First-principles data

At the PET-MAD-S 1.6 (machine-learned potential) level, AlGe10Si in P1, triclinic (intermediate defect pair) shows a pairwise interaction energy ΔE_int (positive = repulsive) of 0.347 eV.

According to rev-vdW-DF2, a nanosheet of 2H-WS2 in P6_3/mmc, hexagonal (number of layers: 4) has a computed bandgap energy of 1.11 eV. As measured, WS2 (2H, P63/mmc) has an optical gap of 1.99 eV (monolayer, film, photoluminescence).

According to GFN1-xTB (tight binding), lonsdaleite Si has a bulk modulus B of 83 GPa. Measurements on Si (diamond, Fd-3m) find a bulk modulus of 99 GPa.

At the DFT-PBEsol level, a neutral Ca vacancy defect (v_{Ca}) in CaCo2P2 in I4/mmm, tetragonal (25-atom supercell) shows a density of states within about 0.4 eV of the Fermi energy of 0.665 states/eV per atom, a spin polarization ratio near the Fermi energy of 15.03 %, a net μ_spin per cell of 4.654 μB and a largest atomic spin magnetic moment of 0.461 μB.

According to vdW-DF-cx, AuPS4 (100) in I-4, tetragonal (16.4 Å thick layer) has an E_vac − E_VBM of 5.74 eV.

According to PET-OMat-S+D3(BJ) (machine-learned potential), Bi2InSbTe6 in Cm, monoclinic has a cell volume per atom of 32.4 Å3/atom.

At the DFT-r2SCAN level, a neutral W vacancy in W2B in I4/mcm (24-atom cell, W-rich) shows a formation energy E_f of 2.60 eV.

According to DFT-PBE, the (001) surface of rock-salt ScS in Fm-3m (15.4 Å film) has an E_vac − EF of 2.95 eV.

At the revTPSS level, WMoTeSSe2 in Pm (remark: doubtful: it includes the strain energy of another functional's geometry) shows a ΔHf of -0.57 eV per atom.

According to DFT-PBEsol, a neutral Zr vacancy defect (v_{Zr}) in ZrO2 in Pca2_1, orthorhombic (24-atom supercell) (remark: doubtful) has a net μ_spin per cell of 4 μB and a largest atomic spin magnetic moment of 0.811 μB.

According to DFT-r2SCAN, a neutral S vacancy defect (v_{S}) (6-fold site) in BiTaN2S in P-6m2, hexagonal (30-atom supercell) has a mean radial displacement of the defect's first coordination shell (positive outward) of -0.014 angstrom and a maximum host-atom displacement Δr_max of 0.113 angstrom.

According to DFT-PBEsol, a neutral N vacancy defect (v_{N}) (site 1 of 8) in Sc3In4GaBAl3N12 in P3, trigonal (24-atom supercell) has a maximum host-atom displacement Δr_max of 0.511 angstrom.

At the DFT-PBEsol level, InGaO3 (10-11) in R-3, rhombohedral (8.6 Å thick layer) shows an E_vac − E_VBM of 6.49 eV.

At the DFT-PBEsol level, TaMoN (100) in P4/nmm, tetragonal (6.2 Å thick layer) shows a density of states within about 0.2 eV of the Fermi energy of 0.700 states/eV per atom.

At the DFT-HSE06 level, a thin (100)-oriented layer of LaZnSbO (ca. 8 Å thick, in the ordered crystal's own setting, outermost Sb sites occupied by As) shows a computed Eg (direct) of 1.463 eV.

At the DFT-PBEsol level, a neutral C self-interstitial (C_{i}) in MoSiC2 in P6_3mc, hexagonal (relative to the pure elements, supercell of 32 atoms) (remark: doubtful: it includes the strain energy of another functional's geometry) shows a formation energy E_f of 1.82 eV.